formula & symmetry & case & observed & method & remark & result \\
\hline
clean (001) face of HfO$_{2}$ in the monoclinic phase & - & O atom (in C5H7O2; bonded to C, and to 2 Hf of the surface) of reacted acetylacetone (enol) (split into C5H7O2 (on Hf) and H (on O)), coverage = 0.95/nm2 & - & r2SCAN+rVV10 & the surface is metastable, as it has a lower form; other products may be lower & bond length d(O-C) 1.29 angstrom; minimum O–Hf bond distance to the substrate 2.20 angstrom; longest O–Hf(surf) bond length 2.33 angstrom; perpendicular height above the outermost heavy atom of the adsorbate-free substrate 0.5 angstrom \\
gaseous WCl4⁻ & - & quartet, anion of: tungsten tetrachloride & - & ωB97X-D3(BJ) & - & ZPE correction 0.110 eV; lowest harmonic vibrational frequency 24 cm^-1; largest harmonic wavenumber 354 cm^-1 \\
intralayer Pt interstitial in free-standing monolayer 2H-MoS$_{2}$ & - & - & - & r2SCAN+rVV10 & the same atoms are lower as another defect; such values missed their lab check & (2+/+) level relative to the valence band maximum -0.23 eV; (2+/+) level's depth below the conduction band minimum 2.00 eV; position of the +2/+1 defect transition level relative to E$_{vac}$ -6.39 eV; (+/0) level relative to the valence band maximum 0.78 eV; (+/0) level's depth below the conduction band minimum 0.99 eV; position of the +1/0 defect transition level relative to E$_{vac}$ -5.38 eV \\
CH3C(CH2)CH3 adsorbed on Ru(10-11) & - & - & - & rev-vdW-DF2 & - & change in zero-point energy upon adsorption -0.06 eV; sum of net atomic Bader charges over the adsorbate -0.29 e; ΔΦ upon adsorption (1 adsorbate per 0.93 nm²) -0.76 eV; largest harmonic frequency of the adsorbed species 3010 cm^-1 \\
Pt ad-cluster of 3 atoms on Si(111) with full H termination, one H to each top Si atom & - & putative ground state, reactive adsorption included & - & rev-vdW-DF2 & the same calculation in r2SCAN+rVV10 missed its lab check; it reacts with the surface, and a lower structure may well be missing & per-atom dissociation energy of the supported cluster into isolated adatoms 0.56 eV; formation energy per atom with respect to bulk metal 0.86 eV \\
loss of F⁻ from WF$_{2}$Cl$_{3}$ on gas-phase electron attachment to leave neutral WFCl$_{3}$ & - & - & - & CCSD(T)//ωB97X-D3(BJ) & not checked against measurements & 0 K thermochemical threshold energy 1.22 eV \\
ruthenium atom replacing platinum in a free-standing 1T-PtS$_{2}$ monolayer & - & - & - & rev-vdW-DF2 & a lower bound, as the guest's own compounds aren't counted; not checked against measurements & E$_{form}$ (neutral, Pt-rich, hcp Ru reservoir) 1.18 eV; E$_{form}$ (neutral, S-rich, hcp Ru reservoir) 0.19 eV \\
the product complex of the gas-phase ligand exchange IrF6 + SiCl4 → IrClF5 + SiCl3F & - & quartet & - & r2SCAN-D4//ωB97X-D3(BJ) & not checked against measurements; strong spin-orbit coupling is left out & enthalpy at 298 K with respect to the infinitely separated reactants -95.9 kJ mol⁻¹ \\
H_i defect in amorphous In-Ga-Zn oxide, cation ratio In:Ga:Zn = 2:1:2 & - & 161-atom cell, configuration 3 & - & DD-PBE0 & a learned potential made the glass; not checked against measurements & level depth E$_{C}$ − ε(+1/-1) with each charge at its own most stable site (charge -1 limited to the hydride form) -0.72 eV; +1/-1 transition level depth below the conduction band edge, from the global-minimum site of each charge state -0.42 eV \\
InGaZnO4 & P2/m & Se on O's site, with its cations ordered, on the O site with 2 Ga + 2 Zn neighbours at a mean 2.03 Å, net spin 1 μB at charge +1 and 0 μB at charge 0, in a metastable form at charge 0 & - & DD-r2SCAN & one charge is never the lowest (negative U); such values missed their lab check & E(q = +1, R$_{eq}$ of q = 0) − E(q = +1, R$_{eq}$ of q = +1) 0.76 eV; Huang–Rhys factor on the q = +1 potential energy surface, starting from the q = 0 structure 25; effective mode energy in charge state +1, one-dimensional +1/0 configuration coordinate 24 meV; E(q = 0, R$_{eq}$ of q = +1) − E(q = 0, R$_{eq}$ of q = 0) 0.86 eV; Huang–Rhys factor on the q = 0 potential energy surface, starting from the q = +1 structure 28; effective mode energy in charge state 0, one-dimensional +1/0 configuration coordinate 25 meV \\
aqueous cleavage of the Si-O bond of SiH-O at a corner of the cage Si4O6, whose other corners bear H (a cluster model of hydrogen silsesquioxane) by HF2⁻ & - & microsolvated by 3 extra waters, 1 mol/L etchant, associative route & - & ωB97M-V/C-PCM//B3LYP-D4 & this method missed its lab check & Gibbs energy change ΔG for forming the prereaction complex from the separated reactants at 25 °C 34.3 kJ mol⁻¹; Gibbs free energy of the intermediate (adduct) relative to the separated reactants at 25 °C 7.7 kJ mol⁻¹; ΔG‡(TS2) with respect to the separated reactants for Si–O bond scission at 25 °C 14.2 kJ mol⁻¹; product-complex free energy at 25 °C, referenced to the free reactants -69.2 kJ mol⁻¹ \\
Li$_{2}$CdPb & Fm$\bar{3}$m, #225 & - & a = 6.69 Å (diffraction) & RPBE & - & lattice parameter a 6.981 angstrom \\